vdW-DF-C09 predicts that In₃ZnBa₂ (Cm, #8) has a computed VBM–CBM gap of 0.0 eV.
DFT (PBEsol) predicts that GaAl4P5 (I-4m2) has a n_avg (long-wavelength limit, mean over directions) of 2.962.
r2SCAN meta-GGA predicts that Sr₂AsCl (R3̄m, #166) has a lattice parameter a of 4.513 Å, a unit-cell parameter c of 21.29 Å, a D_calc of 3.789 g/cc, a mean nearest-neighbor separation of 3.104 Å and an average nearest-neighbor distance around Cl (CN = 6) of 3.261 Å.
SevenNet-0 (machine-learned potential) predicts that Ga₃NiSc₃Ge₂ (P6̄2m, #189) (remark: without LO-TO splitting) has an ω_max(Γ) of 194 cm^-1.
MS-B86bl predicts that SnInAu (P4₂/mmc, #131) has a V/N of 24 Å^3/atom.
PET-OMAD-S (machine-learned potential) gives MoWNb₂ (Pmmm, #47) a V/N of 16 Å^3/atom.
DFT-LDA gives IrNbSi (F4̄3m, #216) (fixed NbIrGe cell) (remark: without LO-TO splitting) an ω_max(Γ) of 273 cm^-1.
r2SCAN meta-GGA predicts that In₂Zn₂SrBa (P3̄m1, #164) has a V/N of 29 Å^3/atom.
PET-OMat-S (machine-learned potential) predicts that Ni₂LaMgGe₂ (P3̄m1, #164) has an E_f of -0.6 eV per atom.
r2SCAN meta-GGA predicts that SrLiSb (P6₃/mmc, #194) has a strong-absorption onset (α = 10 μm⁻¹) of 2.300 eV, a reflectance (589 nm) of 33.82 %, a refractive index at 589 nm of 3.763, an imaginary refractive index (589 nm) of 0.243, a refractive index at 193 nm of 1.074 and an imaginary refractive index (193 nm) of 1.939.
HSE06 hybrid DFT predicts that Ta2CoRu5 (I4/mmm) has a V/N of 14 Å^3/atom.
DFT-LDA predicts that NaMgAsO4 (I-4) has a V/N of 15 Å^3/atom.
SevenNet-0 (machine-learned potential) predicts that Mg₃Te₂Se (Immm, #71) has a lowest zone-centre optic mode frequency (negative when imaginary) of 66.75 cm^-1.
PET-OMat-S (machine-learned potential) predicts that CoCaF₆ (R3̄m, #166) has a lowest zone-centre optic mode frequency (negative when imaginary) of -77.04 cm^-1.
PBEsol+D3(BJ) predicts that SnCaSb₂O₈ (Cmmm, #65) (remark: doubtful: it includes the strain energy of another functional's geometry) has an E_f of -1.9 eV per atom.
DFT (PBEsol) gives CdZn₂Al₃La₆ (Cmmm, #65) a B0 of 51 GPa.
OFR2 predicts that CuV₂S₄ (Imm2, #44) (at 20 gigapascals) has a near-Fermi-level density of states (DOS, window half-width ≈ 0.2 eV) of 0.600 states/eV per atom.
r2SCAN meta-GGA gives V₂TaHfGe₂ (P4mm, #99) a near-Fermi-level density of states (DOS, window half-width ≈ 0.4 eV) of 0.437 states/eV per atom.
HSE06 hybrid DFT predicts that Co₄Cu₃Ge₂ (P3̄m1, #164) has a magnetic moment per atom of 0.9 μ_B/atom.
DFT (PBEsol) gives cubic diamond (C) (uniaxial strain ε = -1.5% along [110]) a lowest zone-centre optic mode frequency (negative when imaginary) of 1310 cm^-1, a mean phonon thermal conductivity κph at a temperature of 300 K of 2490 W/m-K and an orientation-averaged phonon thermal conductivity at 300 K for isotopically pure material of 3404 W/m-K. In experiments on unstrained C (Fd-3m), the thermal conductivity is 2200 W/(m K) (300 K).
TM predicts that CuLaO₂ (P6₃/mmc, #194) (+0.5% equibiaxial strain in (0001)) has a V/N of 18 Å^3/atom. In the lab, unstrained CuLaO2 (R-3m) shows a volume of 18.10 Å³/atom (diffraction).
PET-OMat-S (machine-learned potential) predicts that Al₃Ga₂Zr (P4̄m2, #115) has a V/N of 18 Å^3/atom.
DFT-LDA predicts that Mo₂VHf₂ (R3̄m, #166) (uniaxial strain ε = +3.6% along [112̄0]) has a near-Fermi-level density of states (DOS, window half-width ≈ 0.2 eV) of 1.133 states/eV per atom.
HSE06 hybrid DFT gives CuCsI₂ (P4/nmm, #129) a computed minimum direct energy gap of 2.467 eV.